{"formula": "BiAlS3", "sg": "Cm", "xc": "evGW0 from r2SCAN", "smallest direct gap from eigenvalue self-consistent GW0 [eV]": 3.40}
{"formula": "Sn2GeO6", "sg": "P42/mnm", "xc": "evGW0 from r2SCAN", "smallest direct gap from eigenvalue self-consistent GW0 [eV]": 3.71}
{"formula": "double perovskite Ba2InNbO6", "xc": "evGW0 from r2SCAN", "smallest direct gap from eigenvalue self-consistent GW0 [eV]": 5.82}
{"formula": "cubic K2Sn2O3", "xc": "evGW0 from r2SCAN", "smallest direct gap from eigenvalue self-consistent GW0 [eV]": 2.80}
{"formula": "LiMg2Al2PTe4", "sg": "C2221", "xc": "evGW0 from r2SCAN", "smallest direct gap from eigenvalue self-consistent GW0 [eV]": 2.28}
{"formula": "GaAl3N4", "sg": "Pmn21", "xc": "evGW0 from r2SCAN", "smallest direct gap from eigenvalue self-consistent GW0 [eV]": 5.79, "measured": "Al0.75Ga0.25N (alloy, wurtzite, P63mc): band gap = 5.25 eV (film, 300 K, deep-UV photoluminescence)"}
{"formula": "Li2Mg2O3", "sg": "R-3m", "xc": "evGW0 from r2SCAN", "smallest direct gap from eigenvalue self-consistent GW0 [eV]": 8.57}
{"formula": "Ca3HfP2Se2", "sg": "Cmmm", "xc": "evGW0 from r2SCAN", "smallest direct gap from eigenvalue self-consistent GW0 [eV]": 0.87}
{"formula": "BeSc2S4", "sg": "Pnma", "xc": "evGW0 from r2SCAN", "smallest direct gap from eigenvalue self-consistent GW0 [eV]": 3.69}
{"formula": "InGa3O6", "sg": "P-1", "xc": "evGW0 from r2SCAN", "smallest direct gap from eigenvalue self-consistent GW0 [eV]": 4.66, "measured": "In0.5Ga1.5O3 (alloy, monoclinic beta-Ga2O3 type (dominant), C2/m): band gap = 4.55 eV (film)"}
{"formula": "La2GaN3", "sg": "C2/c", "xc": "evGW0 from r2SCAN", "smallest direct gap from eigenvalue self-consistent GW0 [eV]": 3.01}
{"formula": "Sc2TeO6", "sg": "P321", "xc": "evGW0 from r2SCAN", "smallest direct gap from eigenvalue self-consistent GW0 [eV]": 6.27}